formula	symmetry	case	theory	remark	result	experiment
LaAgF₄	P6̄, no. 174	-	DFT (r2SCAN)	-	mass per unit volume 6.12 g/cm³; energy relative to the most stable decomposition products 17 meV/atom; crystal binding energy relative to isolated atoms 5.09 eV/atom	-
Sm₃AuO₆	P1̄, no. 2	-	r2SCANh	4f moments left out	net spin moment 0.0 μB/atom	-
Sc₆Ru₇Ga₁₆	Fm3̄m, no. 225	-	DFT (r2SCAN)	-	E_form -0.6 eV/atom	-
stannite-type CuZn₂InS₄	-	-	derived from a search for surface states (r2SCAN+rVV10)	may differ on a face or cut of like energy	fraction of the bulk semilocal band gap retained at the surface 87 %	-
Lu₇InTa₈O₃₂	C2, no. 5	-	r2SCANh	-	net spin moment 0.0 μB/atom	-
Sc₄CS₂	R3̄m, no. 166	-	r2SCAN+rVV10	-	atomic volume 17 Å³ per atom	-
WMo₃	Fm3̄m, no. 225	(110) slab	DFT (LDA)	-	work function Φ 4.9 eV	-
Ba8ScRh7F40	P-1	-	DFT (r2SCAN)	-	modulus of rigidity (G) 29 GPa; Young's modulus (Y) 74 GPa	-
MnCo₃	Fm3̄m, no. 225	-	DFT (r2SCAN)	-	atomic volume 12 Å³ per atom	-
Sb(BF₄)F₄	P2₁/c, no. 14	-	G0W0 with spin-orbit coupling	-	calculated VBM–CBM gap 9.9 eV	-
As2S3	Pnma	-	HSE06+D3	-	atomic volume 20 Å³ per atom	As2S3 (P21/c): volume = 23.38 Å³/atom (diffraction)
cubic perovskite potassium bismuthate	-	-	r2SCAN+rVV10	-	mass per unit volume 6.76 g/cm³; energy relative to the most stable decomposition products 55 meV/atom; crystal binding energy relative to isolated atoms 3.69 eV/atom; N(EF) 0.37 per eV per atom	-
Hf₁₅TaC₈N₈	P1, no. 1	-	DFT (LDA)	-	mass per unit volume 13.83 g/cm³; energy relative to the most stable decomposition products 18 meV/atom; N(EF) 0.23 per eV per atom	-
ScIn	P4/mmm, no. 123	(110) slab	DFT (r2SCAN)	on (110), next to In and Sc	r2SCAN final-state (FS) energy of H₂ split into neighbouring adsorbates 0.08 eV	-
Ti3Tc2Cd	P4/mmm	-	DFT (r2SCAN)	-	modulus of rigidity (G) 65 GPa; Young's modulus (Y) 171 GPa	-
3R-MoS2	R3m	-	HSE06+D3	-	calculated VBM–CBM gap 1.2 eV	-
Gd₄PbSb₂	I4̄2d, no. 122	-	r2SCAN+rVV10	-	largest atomic magnetic moment 7.28 μ_B; spontaneous magnetization 1.73 T; magnitude of the spin polarisation P at the Fermi energy 100 %; energy gain of the FM state over the most stable alternative spin configuration 62 meV per magnetic atom	-
Ca₂TiO₄	P4₁22, no. 91	(110) slab	DFT (r2SCAN)	-	ΔE_ads(H₂O) at the r²SCAN level -1.37 eV	-
Ca₅Rh	Pnma, no. 62	-	DFT (r2SCAN)	with most of the surface rearranged	elongation of the equilibrium crystal habit 1.08; flatness of the minimum-surface-energy crystal shape 1.053; surface area fraction of the dominant form on the equilibrium crystal shape 41 %; Wulff-averaged surface energy 0.57 J/m2; nanoparticle formation energy (size 5 nm) -0.062 eV/atom; equilibrium crystal shape (ECS) sphericity Ψ 0.95	-
K2Ca2(CO3)3	R3	(01-12) surface	r2SCAN+rVV10	-	surface formation energy 0.7 J/m2	-
Cu₆ZnGa₃	P2₁/m, no. 11	-	DFT (r2SCAN)	-	net spin moment 0.0 μB/atom	-
Ca₃NF₃	Pm3̄m, no. 221	-	the study of doping limits (r2SCAN+rVV10, against HSE06's band edges)	-	n-type Fermi-level pinning position below the conduction band edge 0.20 eV; p-type doping limit above the VBM 0.66 eV	-
CaSc2Te4	C2/m	-	hybrid DFT (HSE06)	-	calculated minimum direct band gap 1.48 eV; calculated band gap with SOC 1.00 eV	-
CuFe₂V₃O₁₂	P1̄, no. 2	-	r2SCAN+U	-	largest atomic magnetic moment 3.94 μ_B; spontaneous magnetization 0.00 T; energy gain of the FM state over the most stable alternative spin configuration -11 meV per magnetic atom	-
Sr₅Bi₂O₂	Ima2, no. 46	-	hybrid DFT (HSE06)	-	calculated minimum direct band gap 1.60 eV; calculated band gap with SOC 1.03 eV; mass per unit volume 5.40 g/cm³; energy relative to the most stable decomposition products 52 meV/atom	-
La₄Ni₂Ru	I4̄2d, no. 122	(001) slab, treated as non-magnetic	r2SCAN+rVV10	-	work function Φ 2.6 eV	-
Ag40Au15Al	P1	-	DFT-PBEsol	-	bulk modulus B 132 GPa	-
defect pyrochlore CsW₂O₆	-	-	DFT-PBEsol	-	E_form -2.2 eV/atom	-
Ga₂TeSe	P6̄m2, no. 187	-	r2SCAN+rVV10	-	modulus of rigidity (G) 19 GPa; Young's modulus (Y) 46 GPa	-
two-layer pseudowollastonite (CaSiO3)	C2/c	neutral O vacancy	DFT (r2SCAN)	-	change in net spin moment caused by a single vacancy 0.00 μ_B	-
Ca₇SnN₆	Ibam, no. 72	-	DFT (r2SCAN)	-	mass per unit volume 3.40 g/cm³; energy relative to the most stable decomposition products 32 meV/atom; crystal binding energy relative to isolated atoms 4.21 eV/atom	-
pentanickel tetraphosphide (Ni₅P₄)	P6₃mc, no. 186	-	DFT (r2SCAN)	-	E_form -0.5 eV/atom	-